At the DFT (r2SCAN) level, Cu2HgSiSeS3 (Cm, No. 8) shows a density of 5.51 g/cm3, an E_compound − E_competing phases of 30 meV atom⁻¹ and a cohesion energy of 3.49 eV per atom.
At the DFT (r2SCAN) level, a BaZr5P6(0001) slab (P-3m1, No. 164) shows an E_surf of 0.99 J m⁻².
At the r²SCAN+rVV10 level, Li3BiMg2O6 (Fddd, No. 70) shows a computed Eg (direct) of 2.84 eV.
According to r²SCAN+rVV10, with faces that a learned potential relaxed and DFT didn't, Na2Pd5AlI2Cl2 (I4/mmm, No. 139) (face: (0 0 1)) has an E_f (5 nm NP, from slabs relaxed by MLIP, not DFT) of -0.893 eV per atom.
At the DFT (r2SCAN) level, NaFe4As2 (P4_2/mnm, No. 136) shows a volume of 15.4 Å3/atom.
According to DFT (r2SCAN), Ni2Pt3Si3 (Pbam) has a volume of 13.6 Å3/atom.
According to hybrid DFT (HSE06), AgInS2 (Pna21) has a computed band gap Eg of 1.66 eV. As measured, it has a band gap of 1.98 eV (300 K, polarized electroreflectance).
According to DFT (r2SCAN), Nb4CoAl7 (P-3m1, No. 164) has a magnetic moment per atom of 0.00 Bohr magnetons per atom.
At the r²SCAN+rVV10 level, MnP-type molybdenum monoarsenide shows a shear modulus μ of 90 GPa and a Young's modulus of elasticity of 233 GPa.
At the hybrid DFT (HSE06) level, BaTaF7 (Pa-3, No. 205) shows a computed Eg (direct) of 8.11 eV.
According to DFT (r2SCAN), the (11-23) surface of EuAl3 (P63/mmc) has an E_surf of 1.03 J m⁻².
At the hybrid DFT (HSE06) level, Li5InTe3 (P-3m1, No. 164) shows a computed band gap Eg of 0.86 eV.
According to r²SCAN+rVV10, a TlYO2(0001) slab (R-3m, No. 166) has an E_surf of 0.26 J m⁻².
At the DFT (r2SCAN) level, triclinic nickel(II) metavanadate shows a density of 4.42 g/cm3, an E_compound − E_competing phases of -4 meV atom⁻¹ and a cohesion energy of 5.69 eV per atom.
At the hybrid DFT (HSE06) level, Bi3SbTe6 (P21/m) shows a computed band gap Eg of 0.95 eV.
According to DFT (PBEsol), Cr3Pt2N2 (P-3m1, No. 164) has a shear modulus μ of 134 GPa and a Young's modulus of elasticity of 352 GPa.
According to DFT (r2SCAN), Pr12AlGe8Si3 (Amm2, No. 38) has a volume of 25.8 Å3/atom.
According to the study of adsorption in HSE06+D4 (starting from r²SCAN's structures), an AgBiMnTeO6(10-2) slab (P2_1, No. 4) (slab: large) has an adsorption energy E_ads of CO calculated using HSE06 with the D4 dispersion correction of -0.74 eV.
At the DFT (r2SCAN) level, HfZnGa2 (P42/mmc) shows a volume of 16.1 Å3/atom.
At the RPBE level, a TiWC2(01-12) slab (R3m, No. 160) shows an oxygen adsorption energy calculated with the RPBE functional of -1.51 eV.
At the DFT (r2SCAN) level, TaW4 (R-3m, No. 166) shows a volume of 16.2 Å3/atom.
At the r²SCAN+rVV10 level, Cu_i in Mg2HfSn2Se8 (C2/m, No. 12) shows a ΔV_rel(Cu_i) of 19.7 Å^3 and a net cell magnetic moment change ΔM for one added Cu atom of 0.00 μ_B.
At the r²SCAN+rVV10 level, Cs12Ag6BiTa5Te24 (F222, No. 22) shows a shear modulus μ of 5 GPa and a Young's modulus of elasticity of 14 GPa.
At the DFT (r2SCAN) level, a MnCo3Al4(11-20) slab (R-3m, No. 166) shows an electron work function of 4.69 eV.